Simulation summary

| Compound | Symmetry | Case | experiment | Method | Remark | Result |
|---|---|---|---|---|---|---|
| Al1 Ga1 O4 Zn1 | No. 160 | - | - | DFT-HSE06 | - | theoretical maximum bandgap in the neighbourhood of the Fermi energy 3.534 eV; theoretical energy gap between occupied and unoccupied states 3.534 eV |
| Co3 Fe1 Ni3 Pd2 | No. 157 | - | - | PET-OMat-S (machine-learned potential) | - | K_0 202 GPa |
| Mo1 Se4 W1 | No. 164 | Se(Mo)^0, simulation box of 36 atoms | - | vdW-DF | doubtful | total spin moment per cell 0.058 μ_B; max. atomic spin moment m_s 0.023 μ_B |
| 3C-silicon carbide | No. 216 | (110) slab, 4.6 Å slab, dangling bonds saturated with H | - | HSE06@PBE | - | conduction band minimum below the vacuum level 2.14 eV |
| Heusler MnRh2Ge | Fm-3m | (110) surface, 6.4 Å film | - | DFT-r2SCAN | - | DOS within ~0.2 eV of E_F 0.565 states/eV per atom; spin polarisation in the vicinity of the Fermi level -0.57 %; max. atomic spin moment m_s 4.167 μ_B |
| WMoSi4 | I41/amd | (001) surface, 15.6 Å film | - | DFT-PBEsol | - | surface energy per unit area 2.71 J m-2 |
| Ge5 Si3 Sn2 | No. 44 | - | - | DFT-r2SCAN | - | cell length a 4.069 angstrom; b-axis lattice constant 20.35 angstrom; lattice parameter c 5.786 angstrom; mass density 4.748 g cm⁻³; average nearest-neighbor distance 2.448 angstrom; mean nearest-neighbour (NN) distance of tin for a coordination number of 4 2.617 angstrom |
| C1 Ge2 O2 | No. 119 | -0.5% biaxial strain in the (001) plane, indexed on the ordered cell | - | PBE+D3(BJ) | - | theoretical maximum bandgap in the neighbourhood of the Fermi energy 1.444 eV; theoretical energy gap between occupied and unoccupied states 1.444 eV |
| YF3 | Pnma | (010) surface, 10.4 Å film | - | PBE0@PBE | - | ionization energy 11.37 eV |
| Hg4ZnSe5 | R3m | - | - | Stillinger-Weber (force field) | - | polycrystalline shear modulus in the Voigt-Reuss-Hill approximation 19.85 GPa; isotropic Young's modulus in the Voigt–Reuss–Hill (VRH) scheme 53.12 GPa; elastic modulus C11 87.37 GPa; elastic modulus C12 42.70 GPa; elastic modulus C13 37.45 GPa; elastic modulus C33 82.33 GPa |
| Au1 Cr1 O2 | No. 166 | (11-20) slab, t_film = 4.6 Å | - | vdW-DF-C09 | - | magnetic moment 0.75 Bohr magnetons per atom |
| Ge1 O4 Sn1 | No. 113 | (001) slab, t_film = 12.2 Å | - | DFT-PBE | doubtful: it includes the strain energy of another functional's geometry | surface energy per unit area 2.07 J m-2 |
| GaAl3AsSb3 | R3m | (11-20) surface, 6.5 Å film | - | r²SCAN+rVV10 | doubtful: it includes the strain energy of another functional's geometry | surface energy per unit area 0.77 J m-2 |
| xenotime-type lutetium phosphate | - | (110) slab, t_film = 4.8 Å | - | DFT-r2SCAN | - | ionization energy 7.81 eV |
| B2 Re1 Ti2 | No. 127 | B(i)^0, 30-atom cell, chemical potentials of the pure elements | - | DFT-PBEsol | - | defect formation energy 2.46 eV |
| Si4 Ti1 Zr1 | No. 38 | (010) slab, t_film = 3.6 Å | - | DFT-PBEsol | - | average nearest-neighbor distance 2.437 angstrom; film thickness (nucleus to nucleus) 2.743 angstrom; min. internuclear distance 2.359 angstrom |
| arsenic selenide (As2Se3) | - | I(Se) (site 1 of 3) in a sheet, 16.7% I substitution | - | DFT-PBEsol | doubtful | total spin moment per cell 0.333 μ_B; max. atomic spin moment m_s 0.085 μ_B |
| rutile titanium dioxide | - | (001) slab, t_film = 8.8 Å | ionisation energy 7.36 eV (single crystal, (001) face, photoelectron spectroscopy) | DFT-r2SCAN | - | ionization energy 6.63 eV |
| KYS2 | R-3m | - | volume 25.54 Å³/atom (293 K, diffraction) | r²SCAN+D3(BJ) | - | volume per atom 25.4 Å3/atom |
| Al3 As4 Ga1 | No. 8 | (010) slab, t_film = 4.0 Å | bulk Ga0.25Al0.75As (alloy, F-43m): band gap 2.0 eV (300 K, indirect, Schottky barrier photoresponse) | HSE06@PBE | - | theoretical E_g 2.69 eV |
| CaF2 | Pnma | (001) surface, 3.5 Å film | CaF2 (Fm-3m): ionisation energy 11.96 eV (printed as work function, Fermi energy plus half the gap) | DFT-PBE | - | ionization energy 9.04 eV |
| Ni1 Si4 Ti1 | No. 123 | - | - | DFT-PBEsol | - | DOS within ~0.4 eV of E_F 0.326 states/eV per atom |
| Au3 O2 Rb1 | No. 164 | V(Au)^0, 36-atom cell, chemical potentials of the pure elements | - | optB88-vdW | doubtful: it includes the strain energy of another functional's geometry | defect formation energy 0.35 eV |
| sodium lanthanum oxide (NaLaO2) | No. 141 | Cd(Na), 1 of 8 replaced | - | B3LYP | - | theoretical maximum bandgap in the neighbourhood of the Fermi energy 2.443 eV; theoretical energy gap between occupied and unoccupied states 0.000 eV |